DFT results

Formula & Space group & System & Theory & Theoretical energy gap [eV] & observed \\
\hline
zinc-blende SiGe & F-43m & (110) surface, 9.8 Å film, hydrogen-capped & HSE06@PBE & 1.68 & Si0.5Ge0.5 (alloy, amorphous): optical gap = 1.43 eV (film, hydrogenated a-Si,Ge:H, about 50 at.% Ge, magnetron sputtered, Tauc plot) \\
CoFe & - & (110) thin film, t ≈ 10 Å, outermost Fe atoms replaced with Pd & PBEsol & 0.00 & - \\
hexagonal close-packed Tl (0001) & - & film 11.1 angstroms in thickness & PBE & 0.00 & bulk Tl (P63/mmc): band gap = 0 eV (a metal, no gap) \\
double perovskite Sr2MgWO6 & No. 87 & - & LDA & 3.09 & band gap = 3.6 eV (powder, diffuse reflectance) \\
orthorhombic SrMgF4 (010) & No. 36 & film 22.1 angstroms in thickness & PBE0@PBE & 9.24 & - \\
tetragonal ordered Hf0.5Ti0.25Zr0.25O2 & No. 111 & - & PBEsol & 3.39 & - \\
monoclinic Li3AlGa2O6 & No. 12 & - & HSE06@PBE & 6.28 & - \\
FeCo2 & Cmcm & (001) surface, 4.1 Å film & PBEsol & 0.00 & - \\
cubic Ca4SiBr4 & No. 215 & - & HSE06 & 1.14 & - \\
MnP-type PtSi (100) & - & film 13.9 angstroms in thickness & LDA & 0.00 & bulk PtSi (B31, Pnma): band gap = 0 eV (a metal, no gap) \\
hexagonal SrGaAl (11-20) & No. 187 & film 6.6 angstroms in thickness & PBEsol & 0.00 & - \\
tetragonal Bi2OS2 & No. 129 & - & HSE06@PBE & 1.24 & optical gap = 0.99 eV (from a Tauc plot that assumes a direct transition, at an unstated temperature, by diffuse reflectance, on a powder) \\